C4H7N8NaO3 (P-1): theory against experiment

Volume
- calculated, r²SCAN+rVV10: 9.38 Å³/atom
- measured: 10.25 Å³/atom (298 K, diffraction)